Calculations on Hf₂Y₂O₅Se₂ [I4/mmm] with r2SCAN+rVV10 yield a formation energy per atom of -3.35 eV/atom.
With r2SCAN meta-GGA, we obtain for Bi₆Ni₁₀Sr [Pnma] a r²SCAN ΔE_ads(H) of -0.516 eV.
With the study of adsorption in HSE06+D4 (starting from r2SCAN+rVV10's structures), we obtain for a (110)-oriented surface of chalcopyrite zinc germanium phosphide [I4̄2d] an adsorption energy ΔE_H calculated with HSE06+D4 of -0.33 eV.
Calculations on ordered Ge₀.₁₂₅Si₀.₈₇₅ [P4̄3m] with HSE06 with spin-orbit coupling yield a valence-band-edge valley splitting calculated with HSE06 of 0.000 meV and a direct–fundamental bandgap difference ΔEg in HSE06 with SOC of 0.00 eV.
With r2SCAN+rVV10, we obtain for AlB2-type yttrium diboride a magnetization M of 0.00 Bohr magnetons per atom.
With r2SCAN meta-GGA, we obtain for a (111)-oriented surface of CuRh₂Ti [P4/mmm] a WF of 4.81 eV.
Calculations on MgZnSn2O6 [R3] with r2SCAN meta-GGA yield an αV/3 at 300 K (r2SCAN, full QHA) of 8.3 ×10⁻⁶ K⁻¹ and a percentage of the positive CTE contribution offset by negative-Grüneisen modes at 300 K (r2SCAN) of 0.00 %.
With the study of a defect (r2SCAN, against HSE06's band edges), we obtain for interstitial Be in Sr2Al6O11 [Pnnm] a defect formation energy E_f (EF at midgap, most favorable chemical potentials) of -0.69 eV and an interstitial E_f at EF = Eg/2 (elemental chemical potential) of -1.11 eV.
With PBEsol, with HSE06's band energies, we obtain for scheelite-type barium molybdate [I4₁/a] (carriers: electrons) a magnitude of the thermoelectric power α for electron doping of 10¹⁸ cm⁻³ within that model of 660 uV/K and a conduction-band density-of-states mass from the HSE06 band structure of 4.24 m_0.
Calculations on a (112̄0)-oriented surface of ordered Mg₁.₅Cd₁.₅Rh [R3m] with r2SCAN meta-GGA yield a WF of 4.19 eV.
Calculations on wurtzite-derived beta-copper gallium oxide with r2SCAN meta-GGA yield an atomic volume of 11.9 Å³ per atom. Experimentally, it has a volume of 11.90 Å³/atom (293 K, diffraction).
Calculations on Sc5GeS4 [I4/m] with r2SCAN+rVV10 yield an atomic volume of 18.2 Å³ per atom.
With a learned potential, in random cells that it relaxed and DFT didn't, we obtain for Ag2CdGeS4 [Pmn21] (pair: Ag Cd) an E_ord (MLIP energies, cells relaxed with the MLIP and not DFT) of 16 meV per atom.
With r2SCAN+rVV10, we obtain for Bi₂AgLa [P4/nmm] a compression modulus of 62 GPa.
With r2SCAN+rVV10, we obtain for CdGeN₂ (cadmium germanium nitride) [Pna2₁] a density ρ of 6.80 g/cm³, a ΔE vs. competing phases of -26 meV per atom and a cohesive energy (E_coh) of 3.91 eV/atom.
Calculations on W₂ThSi₂C [P4/mmm] with r2SCAN meta-GGA yield an atomic volume of 16.0 Å³ per atom.
With r2SCAN meta-GGA, we obtain for Zn₄Pt₂Na [P4₂/mnm] a shear modulus of 18 GPa and a Young's modulus of 52 GPa.
Calculations on Fe₂LuSi₂ [I4/mmm] with r2SCAN meta-GGA yield a density ρ of 7.59 g/cm³, a ΔE vs. competing phases of -37 meV per atom, a cohesive energy (E_coh) of 5.15 eV/atom and a Fermi-level density of states of 0.29 per eV per atom.
With r2SCAN meta-GGA, we obtain for Sr16Nb7VO24N8 [Amm2] an atomic volume of 14.7 Å³ per atom.
Calculations on Bi₂ZnY₆ [P6̄2m] with r2SCAN meta-GGA yield a density ρ of 6.48 g/cm³, a ΔE vs. competing phases of -13 meV per atom, a cohesive energy (E_coh) of 4.04 eV/atom and a Fermi-level density of states of 0.38 per eV per atom.
Calculations on CrTa₂B₂ [P4/mbm] with GGA-PBEsol yield a magnetization M of 0.00 Bohr magnetons per atom.
Calculations on GaMg₂AgSe₄ [I4̄2m] with r2SCAN+rVV10 yield a formation energy per atom of -0.98 eV/atom.
With r2SCAN meta-GGA, we obtain for a (112)-oriented surface of FeWB [Pnma] a surface energy σ of 3.18 J/m².
With r2SCAN meta-GGA, we obtain for SrHfZr2N4 [R3m] a magnetization M of 0.00 Bohr magnetons per atom.